Calculated properties

* ScN, (001)-cut slab, thickness ~14 Å, Al replacing the outermost Sc atoms: PBE electron affinity 5.06 eV
* rhombohedral Sb, neutral Nᵢ, 32-atom host supercell, chemical potentials taken from the elemental phases: PBEsol formation energy 2.09 eV
* ZrMoIr₂Si₂ (100) surface (Pmn2₁), 7.6 Å slab: r2SCAN work function 4.60 eV
* ordered Sn₀.₁₂₅Si₀.₃₇₅Ge₀.₅ (P3m1), Al_Sn, substituted fraction x = 1/4: PBEsol lattice constant a 3.978 Å, lattice constant c 13.27 Å, mean distance from the doped site to its 4 nearest neighbours 2.436 Å, change in volume per atom -1.319 %
* LiCaHSiO₄ (P2₁): PBEsol formation energy -2.58 eV/atom
* FeB-type HfSi (Pnma), (100) surface, 13.8 Å film: PET-MAD-S 1.6 (machine-learned potential) surface energy 2.75 J/m2
* NbMo₅ (010) surface (Cmmm), 4.5 Å slab: PBE (remark: doubtful: it includes the strain energy of another functional's geometry) surface energy 2.61 J/m2
* 1T-SnSe₂ (P-3m1): PBE+D3 volume 26.9 Å³/atom; vs observed: volume 25.73 Å³/atom (diffraction)